First-principles data

## MoNTi (#160)
PET-OMAD-S (machine-learned potential) results
formation enthalpy: -0.95 eV/atom

## Mn₂O₅Sr₂ (#123), started as Cmmm
DFT-LDA results
remark: not the ground state; doubtful: it includes the strain energy of another functional's geometry
formation enthalpy: -2.72 eV/atom

## CaMg2Bi2 (P-3m1), +3% uniaxial strain along [0001], other dimensions held
r2SCAN+D3(BJ) results
calculated E_g: 1.08 eV

## IrMn (P4/mmm), +2.4% biaxial strain in the (001) plane
SevenNet-l3i5 (machine-learned potential) results
mean atomic volume: 13.3 Å³/atom
expt.: unstrained IrMn (P4/mmm): volume 13.53 Å³/atom (diffraction)

## InGa2Sb2Bi (P3m1)
LAK results
remark: doubtful
N(E) within ~0.2 eV of E_F: 0.013 states/eV per atom

## CSi₁₃ (#146)
r2SCAN meta-GGA results
bulk modulus K: 106 GPa

## ordered Sn₀.₅Si₀.₅O₂ (#65), +1.5% biaxial strain in the (010) plane, other dimensions held
PBE0@PBE results
calculated min. direct gap: 4.321 eV

## FeGa₈Gd₂ (#123)
PBE+U results
net spin moment: 0.00 μB/atom

## ordered MgS₀.₇₅Te₀.₂₅ (#156)
DFT (PBEsol) results
formation enthalpy: -1.23 eV/atom

## Al₄Ga₂N₃Sb₃ (#156)
r2SCAN meta-GGA results
N(E) within ~0.4 eV of E_F: 0.266 states/eV per atom

## beta′-AgZn (#221)
r2SCAN meta-GGA results
N(E) within ~0.2 eV of E_F: 0.236 states/eV per atom
mean Fermi speed: 15.21 10⁵ m/s
G_Hill: 26.79 GPa
Young's modulus (Voigt–Reuss–Hill average): 74.24 GPa
C11: 116.7 GPa
C12: 104.0 GPa
expt.: C11 101.9 GPa (ultrasonic pulse-echo data of Matsuo 1980)

## CdO₇V₂Zn (#5)
PET-OMat-S (machine-learned potential) results
lowest ω_opt(Γ) (< 0 if imaginary): 42.30 cm-1

## InN₂Y (#12), C2/m order
DFT (PBEsol) results
formation enthalpy: -0.86 eV/atom

## KAlZr2O6 (Amm2)
r2SCAN meta-GGA results
electron band mass: 0.62 mₑ

## Li2SrTa2O7 (I4/mmm), -1.2% biaxial strain in the (001) plane
SevenNet-l3i5 (machine-learned potential) results
lowest ω_opt(Γ) (< 0 if imaginary): 75.20 cm-1

## ordered Mg₀.₅Cd₀.₅Cl₂, sheet, +2% uniaxial strain in its plane, at right angles to a shortest lattice vector
DFT (PBEsol) results
in-plane strain perpendicular to the loading direction: -0.609 %

## F₃LiMn (#148), -1% biaxial strain in the (11-20) plane
PET-OMat-S (machine-learned potential) results
mean atomic volume: 11.6 Å³/atom

## TiNbO4 (I-4m2)
DFT (PBEsol) results
net spin moment: 0.09 μB/atom

## Co₂Fe₂Ni₃ (#107)
PET-OMat-S (machine-learned potential) results
lowest ω_opt(Γ) (< 0 if imaginary): 91.12 cm-1

## KLiTa2O6 (R32)
DFT (PBEsol) results
remark: without LO-TO splitting
highest phonon wavenumber at q = 0 (without LO–TO splitting): 932 cm-1

## AgCu₂Sn (#6), -1.6% uniaxial strain along [010]
DFT-LDA results
N(E) within ~0.2 eV of E_F: 0.245 states/eV per atom
E_strain: 1.003 meV atom⁻¹
tension-positive uniaxial stress: -1.534 GPa

## Ni2Zn2SbAs (P4mm)
SevenNet-l3i5 (machine-learned potential) results
mean atomic volume: 15.4 Å³/atom

## NNb (#186)
r2SCAN meta-GGA results
lattice parameter a: 3.176 Å
c: 6.011 Å
mass density: 6.762 g/cm^3
mean nearest-neighbor separation: 1.973 Å
expt.: NNb (hexagonal): density 8.4 g/cm³

## Mo₅N₆W (#12), +2% uniaxial strain along [010]
DFT (PBEsol) results
first-shell W bond distance (max.): 2.156 Å
average transverse strain: -0.502 %

## Pr3InN (Pm-3m)
DFT (PBEsol) results
mean atomic volume: 22.8 Å³/atom
expt.: volume 25.14 Å³/atom (diffraction)

## Ta2O5 (Pmmn), -3% uniaxial strain along [001]
PET-OMAD-S (machine-learned potential) results
mean atomic volume: 13.4 Å³/atom
expt.: unstrained Ta2O5 (Pmmm): volume 12.73 Å³/atom (diffraction)

## CdIMgP (#156), -1% biaxial strain in the (0001) plane
PBE+D3(BJ) results
mean atomic volume: 30.1 Å³/atom

## alpha-B, +3% uniaxial strain along [1-100]
GW (G0W0 from PBE) results
calculated min. direct gap: 2.538 eV
expt.: B (amorphous): smallest direct gap 1.38 eV (film, from spectral dependence of imaginary permittivity, optical constants)

## CoNiRu₂Si₈ (#8), +2% uniaxial strain along [010], other dimensions held
DFT (PBEsol) results
calculated E_g: 0.00 eV

## Mn₆Ni₁₆Si₇ (#225)
DFT (PBE) results
lattice parameter a: 11.07 Å
expt.: a = 11.15 Å (Mg6Cu16Si7-type cubic G-phase, 298 K, neutron powder diffraction)

## CrH₂Sc (#47)
PET-OMat-S (machine-learned potential) results
formation enthalpy: -0.11 eV/atom

## AlAs₄GaIn₂ (#25)
CHGNet 0.3.0 (machine-learned potential) results
mean atomic volume: 26.5 Å³/atom